Computed values

When NaBiSe2 (R-3m) is calculated with r2SCAN+rVV10, the shear modulus of elasticity is 25 GPa and the Young's modulus (Y) is 63 GPa.

We ran r²SCAN on Ga4AlAs5 (I-4) and found that its ε_elec from r2SCAN is 10.78.

In the lab, V2O5 (Pmmn) shows a smallest direct gap of 2.3 eV (powder, diffuse reflectance). When V2O5 (C2/m) is calculated with r²SCAN, the calculated direct gap Eg^dir is 2.65 eV.

In experiments on Al2SiO4F2 (Pnma), the volume is 9.57 Å³/atom (298 K, diffraction). When Al2SiO4F2 (P2_1/m) is calculated with PBE, the mean atomic volume is 10.2 Å³/atom.

We ran r²SCAN on KAuH6 (R-3m) and found that its crystallographic density Dx is 3.87 g/cc, its energy above the lowest-energy combination of other phases is 126 meV/atom and its crystal binding energy relative to isolated atoms is 2.31 eV per atom.

When Bi2CrO6 (I-42m) is calculated with r2SCAN+rVV10, the E_f is -1.55 eV per atom.

When CaMgGe (Pnma) is calculated with PBE, the calculated Eg is 0.00 eV.

When CsZnScTe3 (Cmcm) is calculated with r²SCAN, the crystallographic density Dx is 5.01 g/cc, the energy above the lowest-energy combination of other phases is -24 meV/atom and the crystal binding energy relative to isolated atoms is 3.36 eV per atom.

When hexagonal Tb2O3 (U: 5, valence: 3) is calculated with r2SCAN+U, with Tb³⁺ and U = 5 eV, the position of the highest occupied 4f level (r2SCAN+U) is -1.1 eV and the energy position of the first unoccupied 4f state from r²SCAN+U is 5.1 eV.

We ran r²SCAN on Hf2CrFeGe2 (P2_1/m) and found that its E_f is -0.53 eV per atom.

We ran r²SCAN on NaErO2 (R-3m) and found that its crystallographic density Dx is 6.92 g/cc and its energy above the lowest-energy combination of other phases is 6 meV/atom.

When BeGeP2 (I-42d) is calculated with r²SCAN, the crystallographic density Dx is 3.41 g/cc, the energy above the lowest-energy combination of other phases is -41 meV/atom and the crystal binding energy relative to isolated atoms is 3.95 eV per atom.